DFT results

| Formula | Symmetry | System | Functional | Remark | Result | measured |
|---|---|---|---|---|---|---|
| C10H18Br2N4S2Sn | P-1 | - | HISS | doubtful: the cell's symmetry or starting geometry may have kept it from a lower structure | theoretical minimum vertical band gap 4.935 eV; hole effective mass m_h* harmonically averaged over directions 2.685 m_e | - |
| LiTaO3 | Pnma, orthorhombic | - | HSE06 | - | theoretical minimum vertical band gap 4.158 eV | LiTaO3 (R3c): smallest direct gap = 4.9 eV (298 K) |
| NbSn4S8Se2 | P3m1, trigonal | - | r²SCAN | - | density of states within about 0.4 eV of the Fermi energy 0.156 states/eV per atom | - |
| CH7Ga3O | P-1, triclinic | biaxial ε_∥ = -2.4%, (010) plane | rVV10 | - | volume per atom 14.3 Å^3/atom | - |
| Ag3PtGa3Ge2 | P-62m, hexagonal | - | LDA | doubtful | density of states within about 0.2 eV of the Fermi energy 0.344 states/eV per atom | - |
| KGaSiS4 | I-4 | I-4 order with 33% unlike pairs | optB88-vdW | doubtful: it includes the strain energy of another functional's geometry | energy measured from that of the I-4 ordering with an unlike-pair fraction of 100% 64.17 meV atom⁻¹ | - |
| Na4C4P3N | Fmm2, orthorhombic | Fmm2-ordered | HSE06 | - | theoretical energy band gap 3.86 eV | - |
| CrPt2Ga | P4/mmm, tetragonal | - | HSE06 | - | E_f -0.68 eV/atom | - |
| NaCrSe2 | P-3m1, trigonal | at 3 gigapascals | r²SCAN | - | volume per atom 19.8 Å^3/atom | NaCrSe2 (R-3m) at ambient pressure: volume = 20.34 Å³/atom (4 K, diffraction) |
| La2GaAl2Sn | Ama2, orthorhombic | - | MS-PBEl | doubtful: it includes the strain energy of another functional's geometry | E_f -0.66 eV/atom | - |
| CaNi2Sb2 | I4/mmm, tetragonal | - | PBEsol | - | crystal density 6.725 g/cm^3; mean NN distance 2.656 Å; a-axis lattice constant 4.320 Å; unit cell dimension c 10.61 Å; average Ca-site bond length (18 nearest neighbors) 3.451 Å | - |
| C2H4N2Te2 | P21/c, monoclinic | - | rVV10 | - | theoretical energy band gap 0.84 eV | - |
| Bi4SSeTe4 | Cm, monoclinic | - | PET-MAD-S 1.6+D3(BJ) (machine-learned potential) | - | E_f -0.33 eV/atom | - |
| Cr2NiSn3 | Cmmm, orthorhombic | - | PBEsol | - | E_f 0.10 eV/atom | - |
| HfTe | P4/nmm, tetragonal | - | LDA | - | density of states within about 0.2 eV of the Fermi energy 0.524 states/eV per atom; average v_F 3.587 10⁵ m/s | - |
| Zr2CoNiSi2 | R-3m, rhombohedral | - | PET-OMat-S (machine-learned potential) | - | E_f -0.34 eV/atom | - |